Computed values

According to r²SCAN, tetragonal germanium (I4/mmm, No. 139) has a volume of 24 A^3/atom. When Ge (Fd-3m) is measured, the volume is 22.64 Å³/atom (298 K, diffraction).
At the PBEsol level, C substituting for N (next to 4 Ti and 2 Zr) in ZrTi2MoN2 (P2/m) (1 in 8) shows a ΔE_sub of 2.3 eV.
At the LDA level, neutral V_{As} in monoclinic cesium copper arsenide CsCuAs (C2/m, No. 12) (36-atom cell) shows a DOS near EF (about ±0.4 eV) of 0.571 states/eV per atom.
According to r²SCAN, the (11-20) surface of Mn2AuN (R-3m) (8.6 Å film) (remark: doubtful: it includes the strain energy of another functional's geometry) has a γ_surf of 1.5 J m-2.
At the AM05 level, As_{Po} in cubic CdBa2PoO6 (Fm-3m, No. 225) (1 in 4) shows a total spin moment ms of the cell of 1.074 Bohr magnetons and a maximum site-projected spin moment of 0.144 Bohr magnetons.
According to PET-OMat-S (machine-learned potential), Ti_{Zr} in tetragonal intermetallic ZrNbRu2 (P4/mmm, No. 123) (1 in 8) has a ΔE_sub of -0.1 eV.
At the r²SCAN level, tetragonal intermetallic PdSn4 (P4/nbm, No. 125) shows a DOS near EF (about ±0.2 eV) of 0.440 states/eV per atom.
According to PBEsol, the (001) facet of cubic plutonium dodecaboride (Fm-3m, No. 225) (3.7 Å film) has an electron work function of 5.8 eV.
According to BEEF-vdW, Ge_{Ta} in trigonal ditantalum nitride (P-31m, No. 162) (1 in 18) has a DOS near EF (about ±0.4 eV) of 0.368 states/eV per atom.
At the r²SCAN level, HgPb3Te4 (Pm-3m) shows a calculated E_gap of 0.0 eV.
According to HSE06, the (100) surface of Zn2NBr (Pna21) (6.2 Å film) (remark: doubtful: it includes the strain energy of another functional's geometry) has a γ_surf of 0.5 J m-2.
At the AM05 level, cubic niobium chromium carbide Nb3Cr3C (Fd-3m, No. 227) (remark: doubtful: the average over energy may be far from the value at the Fermi level itself, and can even change the other way) shows a DOS near EF (about ±0.4 eV) of 0.832 states/eV per atom.
At the r²SCAN level, the (10-10) facet of trigonal intermetallic Fe3Co2Pt (P-3m1, No. 164) (7.0 Å film) shows an electron work function of 4.1 eV.
According to HSE06, a (001) film of Nb2Ru (about 10 Å thick, with Al for the outermost Nb) has a DOS near EF (about ±0.2 eV) of 0.374 states/eV per atom.
At the BEEF-vdW level, the (11-20) facet of hexagonal intermetallic ScZrCu4Ga2 (P-6m2, No. 187) (6.2 Å film) (remark: doubtful: it includes the strain energy of another functional's geometry) shows a γ_surf of 1.5 J m-2.
At the SevenNet-0 (machine-learned potential) level, monoclinic strontium mononitride (C2/m, No. 12) shows a volume of 22 A^3/atom.
At the PBEsol level, Pb_{Al} in rhombohedral intermetallic Sr2CaPt7Al2 (R-3m, No. 166) (12.5% Pb) shows a DOS near EF (about ±0.4 eV) of 0.404 states/eV per atom.
At the HSEsol level, the (110) surface of Cs2Hg3Ge2S8 (P-1) (8.0 Å film) shows an ionization potential (IP) of 6.3 eV.
According to r2SCAN+rVV10, Co_{Ni} in hexagonal intermetallic SrNi2Zn3 (P6/mmm, No. 191) (1 in 12) has a DOS near EF (about ±0.4 eV) of 0.498 states/eV per atom.
According to PET-OMat-S (machine-learned potential), orthorhombic strontium copper germanide Sr3Cu2Ge3 (Cmcm, No. 63) (remark: without LO-TO splitting) has an ω_max(Γ) of 227 cm^-1.
At the PBEsol level, neutral Co_{Pd} in rhombohedral cobalt palladium oxide CoPdO3 (R-3, No. 148) (40-atom cell, from the pure elements) (remark: doubtful) shows a defect formation energy of -1.4 eV.
According to vdW-DF3-opt1, trigonal intermetallic PdNiSn2 (P-3m1, No. 164) has a DOS near EF (about ±0.2 eV) of 0.511 states/eV per atom and a mean Fermi speed of 7.252 10⁵ m/s.
At the LDA level, Co_{Mn} in tetragonal intermetallic MnFeRh4Al2 (P4/mmm, No. 123) (1 in 4) shows a DOS near EF (about ±0.4 eV) of 0.698 states/eV per atom, an electron spin polarization in an energy window around EF of -43.78 %, a total spin moment ms of the cell of 33.85 Bohr magnetons and a maximum site-projected spin moment of 3.668 Bohr magnetons.
At the PBEsol level, a (10-10) film of ruthenium zinc silicide RuZn2Si (about 10 Å thick (on the ordered crystal's own axes), with Rh for the outermost Ru) shows an average nearest-neighbor distance of 2.393 Å, a geometric thickness (center to center of the outermost atoms) of 8.964 Å and a distance from a substituted site to the nearest host atom in the film of 2.259 Å.
At the LDA level, TiFeCoSn (F-43m) shows a net spin moment of 0.3 μB/atom.
At the r²SCAN level, a neutral O interstitial in NiAl (P-3m1) (54-atom cell, Al-rich) (remark: doubtful: the cells may be in different spin or electronic states, so their differences needn't come from the stated change) shows a defect formation energy of -4.0 eV.
According to GFN1-xTB (tight binding), monoclinic Si5Ge2CSn2 (Cm, No. 8) has a volume of 21 A^3/atom.
At the HSE06 level, Ga3Al2As4Sb (Cm) shows a volume of 24 A^3/atom.
According to WC, NbRuCoAg (Pmmm) has a DOS near EF (about ±0.4 eV) of 0.709 states/eV per atom and a maximum site-projected spin moment of 0.759 Bohr magnetons.
At the PET-MAD-S 1.6 (machine-learned potential) level, Se substituting for As in GaAlNAs (P2221) (1 in 8) shows a ΔE_sub of -0.7 eV.
At the PBEsol level, W substituting for Ti in delta′-Ti2N (I41/amd) (1 in 20) shows a ΔE_sub of 1.6 eV.
At the LDA level, a neutral Se vacancy (site 2 of 3) in Sb6SSe3Te5 (P1) (30-atom cell, from the pure elements) (remark: doubtful: it includes the strain energy of another functional's geometry) shows a defect formation energy of 1.4 eV.